DFT results

Measurements on unstrained TaPd3 (I4/mmm) find a = 3.88, c = 7.978 Å (diffraction).
Q: What does r2SCAN give for TiAl3-type TaPd3 ((110) biaxial strain, ε = +1%)?
A: The lattice constant a is 3.906 angstrom, the c-axis lattice parameter is 8.095 angstrom, the density ρ is 13.45 g/cm³, the mean distance to the closest neighbouring atom is 2.738 angstrom, the min. Pd–1NN distance is 2.738 angstrom and the longest Pd bond length in the first coordination shell is 2.812 angstrom.

Q: What does PBEsol give for Ba3ZrTi2O9 (space group No. 38)?
A: The lattice constant a is 4.064 angstrom, the unit-cell parameter b is 5.706 angstrom, the c-axis lattice parameter is 17.12 angstrom, the density ρ is 6.216 g/cm³, the mean distance to the closest neighbouring atom is 2.142 angstrom and the min. Ti–1NN distance is 1.930 angstrom.

Q: What does r2SCAN give for PbZnS2 (space group No. 122)?
A: The lattice constant a is 6.720 angstrom, the c-axis lattice parameter is 8.377 angstrom, the density ρ is 5.911 g/cm³ and the mean distance to the closest neighbouring atom is 2.477 angstrom.

Experimentally, ZnSe (F-43m) has a density of 5.27 g/cm³ (Irtran 4).
Q: What does r2SCAN give for ZnSe (space group Fm-3m)?
A: The lattice constant a is 5.316 angstrom, the density ρ is 6.381 g/cm³, the mean distance to the closest neighbouring atom is 2.658 angstrom, the min. Zn–1NN distance is 2.658 angstrom and the longest Zn bond length in the first coordination shell is 2.658 angstrom.

In experiments on unstrained Y2O3 (cubic, Ia-3), the density is 5.03 g/cm³ (theoretical density).
Task: estimate the HSE06 result for Gd2S3-type Y2O3 (space group Pnma) (-3% uniaxial strain along [010]).
Answer: lattice constant a 5.988 angstrom, unit-cell parameter b 3.205 angstrom, c-axis lattice parameter 13.05 angstrom, density ρ 5.986 g/cm³, mean distance to the closest neighbouring atom 2.241 angstrom and min. O–1NN distance 2.190 angstrom

Q: What does HSE06 give for ordered Si0.2Ge0.8 (space group No. 166) (P = 1.5 GPa)?
A: The lattice constant a is 3.955 angstrom, the c-axis lattice parameter is 48.40 angstrom, the density ρ is 4.842 g/cm³, the mean distance to the closest neighbouring atom is 2.414 angstrom, the min. Si–1NN distance is 2.393 angstrom and the longest Si bond length in the first coordination shell is 2.395 angstrom.

Q: What does r2SCAN give for BaAuP (space group P-6m2) (+1% uniaxial strain along [0001])?
A: The lattice constant a is 4.407 angstrom, the c-axis lattice parameter is 13.85 angstrom, the density ρ is 7.811 g/cm³, the mean distance to the closest neighbouring atom is 2.839 angstrom, the min. P–1NN distance is 2.544 angstrom and the longest P bond length in the first coordination shell is 2.544 angstrom.

Task: estimate the r2SCAN result for MgGeAl2In2O8 (space group No. 8).
Answer: lattice constant a 9.799 angstrom, unit-cell parameter b 6.292 angstrom, c-axis lattice parameter 6.072 angstrom, density ρ 5.285 g/cm³, mean distance to the closest neighbouring atom 1.905 angstrom and β (conventional cell) 121.4 deg

Task: estimate the PBEsol result for Fe5PdNi6 (space group No. 65).
Answer: lattice constant a 3.532 angstrom, unit-cell parameter b 10.65 angstrom, c-axis lattice parameter 7.100 angstrom, density ρ 9.172 g/cm³ and mean distance to the closest neighbouring atom 2.468 angstrom

Q: What does r2SCAN give for ZnAl2SnN4 (space group Pm) (+1% biaxial strain in the (001) plane)?
A: The lattice constant a is 5.336 angstrom, the unit-cell parameter b is 3.269 angstrom, the c-axis lattice parameter is 5.540 angstrom, the density ρ is 5.053 g/cm³, the mean distance to the closest neighbouring atom is 1.926 angstrom and the min. Al–1NN distance is 1.877 angstrom.

Experimentally, unstrained CuInSe2 (chalcopyrite, I-42d) has a density of 5.77 g/cm³.
Task: estimate the r2SCAN result for CuInSe2 (copper indium diselenide) (space group No. 166) ((0001) biaxial strain, ε = +1.5%).
Answer: lattice constant a 3.928 angstrom, c-axis lattice parameter 18.50 angstrom, density ρ 6.779 g/cm³, mean distance to the closest neighbouring atom 2.709 angstrom, min. In–1NN distance 2.813 angstrom and longest In bond length in the first coordination shell 2.813 angstrom

Q: What does HSE06+D3 give for ordered Ga0.625Al0.375Te0.125Se0.875 (space group No. 156) ((0001) biaxial strain, ε = -2.25%)?
A: The lattice constant a is 3.707 angstrom, the c-axis lattice parameter is 33.76 angstrom, the density ρ is 4.587 g/cm³, the mean distance to the closest neighbouring atom is 2.449 angstrom, the min. Te–1NN distance is 2.576 angstrom and the longest Te bond length in the first coordination shell is 2.576 angstrom.

Task: estimate the HSE06+D3 result for InSiS3 (space group P-31m) (+3% uniaxial strain along [1-100]).
Answer: lattice constant a 6.316 angstrom, c-axis lattice parameter 6.680 angstrom, density ρ 3.511 g/cm³, mean distance to the closest neighbouring atom 2.233 angstrom, min. Si–1NN distance 2.125 angstrom and longest Si bond length in the first coordination shell 2.242 angstrom

Q: What does r2SCAN give for CrFe3 (space group No. 223) (remark: doubtful)?
A: The lattice constant a is 4.598 angstrom, the density ρ is 7.498 g/cm³ and the mean distance to the closest neighbouring atom is 2.367 angstrom.

Task: estimate the r2SCAN result for Ti4InPbN2 (space group P-6m2) (-2.4% biaxial strain in the (0001) plane).
Answer: lattice constant a 3.092 angstrom, c-axis lattice parameter 14.05 angstrom, density ρ 7.730 g/cm³, mean distance to the closest neighbouring atom 2.323 angstrom, min. N–1NN distance 2.094 angstrom and longest N bond length in the first coordination shell 2.115 angstrom

Task: estimate the PBEsol result for CoRuCu10 (space group No. 8) (Imm2 configuration).
Answer: lattice constant a 4.956 angstrom, unit-cell parameter b 8.384 angstrom, c-axis lattice parameter 6.746 angstrom, density ρ 9.585 g/cm³ and mean distance to the closest neighbouring atom 2.478 angstrom

Q: What does HSE06+D3 give for HfTi2SnS8 (space group No. 156) (P = 1 GPa)?
A: The lattice constant a is 3.506 angstrom, the c-axis lattice parameter is 23.36 angstrom, the density ρ is 4.337 g/cm³, the mean distance to the closest neighbouring atom is 2.472 angstrom, the min. Hf–1NN distance is 2.505 angstrom and the longest Hf bond length in the first coordination shell is 2.506 angstrom.

Task: estimate the HSE06 result for Sr3Ga3Ge2TaO14 (space group No. 150).
Answer: lattice constant a 8.417 angstrom, c-axis lattice parameter 5.118 angstrom, density ρ 5.405 g/cm³ and mean distance to the closest neighbouring atom 1.891 angstrom

Q: What does r2SCAN give for Ti4ZnRh (space group No. 129) (-1.5% axial strain in the [110] direction)?
A: The lattice constant a is 3.029 angstrom, the c-axis lattice parameter is 20.43 angstrom, the density ρ is 6.374 g/cm³, the mean distance to the closest neighbouring atom is 2.695 angstrom, the min. Ti–1NN distance is 2.657 angstrom and the longest Ti bond length in the first coordination shell is 3.543 angstrom.

Task: estimate the r2SCAN result for Zr2HfPdSi4 (space group Pm) (+2.4% uniaxial strain along [100]).
Answer: lattice constant a 5.279 angstrom, unit-cell parameter b 3.720 angstrom, c-axis lattice parameter 7.009 angstrom, density ρ 7.003 g/cm³, mean distance to the closest neighbouring atom 2.556 angstrom and min. Zr–1NN distance 2.715 angstrom

When CsPbBr3 (Pnma) is measured, a = 8.258 Å (powder XRD, on the paper's own axes) and the density is 4.87 g/cm³ (orthorhombic, 300 K).
Q: What does r2SCAN give for orthorhombic cesium lead bromide?
A: The lattice constant a is 9.851 angstrom, the unit-cell parameter b is 4.610 angstrom, the c-axis lattice parameter is 16.94 angstrom, the density ρ is 5.006 g/cm³ and the mean distance to the closest neighbouring atom is 3.117 angstrom.

Task: estimate the r2SCAN result for ZrPd2NiSi4 (space group No. 6).
Answer: lattice constant a 5.647 angstrom, unit-cell parameter b 3.707 angstrom, c-axis lattice parameter 5.803 angstrom, density ρ 6.630 g/cm³, mean distance to the closest neighbouring atom 2.397 angstrom and β (conventional cell) 101.6 deg

Task: estimate the r2SCAN result for TiCuB (space group No. 164).
Answer: lattice constant a 2.986 angstrom, c-axis lattice parameter 8.992 angstrom, density ρ 5.847 g/cm³, mean distance to the closest neighbouring atom 2.173 angstrom, min. B–1NN distance 1.724 angstrom and longest B bond length in the first coordination shell 1.724 angstrom

Q: What does r2SCAN give for ordered Ga1.5Al0.5NAs (space group No. 6) ((001) biaxial strain, ε = +2%)?
A: The lattice constant a is 5.044 angstrom, the unit-cell parameter b is 3.665 angstrom, the c-axis lattice parameter is 7.238 angstrom, the density ρ is 5.138 g/cm³, the mean distance to the closest neighbouring atom is 2.060 angstrom and the min. As–1NN distance is 2.388 angstrom.